[M06] thortveitite (scandium pyrosilicate) (C2/m): calculated largest energy gap near the Fermi level = 6.989 eV, calculated HOMO-LUMO energy gap ΔEHL = 6.989 eV
[HSE06+D3(BJ)] WCl3Br (C2/m), I replacing Cl (2-fold site), I doping level: 4.17%: calculated largest energy gap near the Fermi level = 0.922 eV, calculated HOMO-LUMO energy gap ΔEHL = 0.921 eV
[HSE06] Pb6SeTe5 (Pmmm), neutral vacant Te site (site 3 of 3), 24-atom supercell: calculated largest energy gap near the Fermi level = 0.546 eV, calculated HOMO-LUMO energy gap ΔEHL = 0.546 eV
[HSE06] Zr3GeO8 (I-42m), Mo replacing Ge, 1 out of 4 (remark: doubtful): calculated largest energy gap near the Fermi level = 3.184 eV
[PBEsol] Ba2F2BrI (P4mm), neutral H interstitial, 24-atom cell (remark: doubtful): calculated largest energy gap near the Fermi level = 1.380 eV
[M06-SX] In5Ga2P2As5 (Imm2): calculated largest energy gap near the Fermi level = 0.980 eV, calculated HOMO-LUMO energy gap ΔEHL = 0.980 eV
[PBEsol] alpha-Ga2O3 (R-3c), Sc substituting for Ga, 1 in 16: calculated largest energy gap near the Fermi level = 2.847 eV, calculated HOMO-LUMO energy gap ΔEHL = 2.847 eV; vs experiment: undoped Ga2O3 (α, corundum, R-3c): band gap = 5.1 eV
[PBEsol] stannite-type copper cadmium tin selenide, Pb replacing Cu, 1 out of 8: calculated largest energy gap near the Fermi level = 0.291 eV, calculated HOMO-LUMO energy gap ΔEHL = 0.000 eV; vs experiment: undoped Cu2CdSnSe4 (tetragonal, I-42m): band gap = 0.96 eV
[HSE06+D3(BJ)] HfZr3S7Se (P3m1), La replacing Zr (site 1 of 3), 1 out of 9 (remark: doubtful): calculated largest energy gap near the Fermi level = 0.812 eV, net spin magnetisation per cell = 1 μB
[HSE06] CuZnF5 (C2/c), neutral vacant F site (site 3 of 3), 28-atom supercell (remark: not the ground state; doubtful): calculated largest energy gap near the Fermi level = 2.134 eV
[HSE06] ordered ZnSe0.5Te0.5 (Pmm2), neutral vacant Se site (site 2 of 2), 24-atom supercell: calculated largest energy gap near the Fermi level = 1.700 eV, calculated HOMO-LUMO energy gap ΔEHL = 1.700 eV; vs experiment: undoped ZnSe0.5Te0.5 (alloy, F-43m): band gap = 2.3 eV
[HSE06] CuGa2AsSe2 (I-4m2), Bi replacing Se, 1 out of 10 (remark: doubtful: a hybrid seldom loses a moment, so this one has probably kept a false state from its start): calculated largest energy gap near the Fermi level = 0.346 eV, calculated HOMO-LUMO energy gap ΔEHL = 0.000 eV, net spin magnetisation per cell = 0.000 μB, largest on-site spin moment = 0.000 μB
[WC] MgCu2SiS4 (Pmn21), Sb replacing Si, 1 out of 4: calculated largest energy gap near the Fermi level = 1.241 eV, calculated HOMO-LUMO energy gap ΔEHL = 0.046 eV; vs experiment: undoped MgCu2SiS4 (Pmn21): band gap = 3.2 eV (powder, UV/Vis/NIR diffuse reflectance)
[HSE06] SnGe3SeTe3 (Cm), Bi substituting for Ge (site 3 of 3), 1 in 18: calculated largest energy gap near the Fermi level = 0.381 eV, calculated HOMO-LUMO energy gap ΔEHL = 0.000 eV
[PBEsol] CuPN2 (I-42d), Rh substituting for P, 10% Rh: calculated largest energy gap near the Fermi level = 1.075 eV, calculated HOMO-LUMO energy gap ΔEHL = 0.250 eV
[LDA] KH3O2 (P21/c), neutral vacant O site (3-fold site), 24-atom supercell: calculated largest energy gap near the Fermi level = 3.983 eV, calculated HOMO-LUMO energy gap ΔEHL = 3.983 eV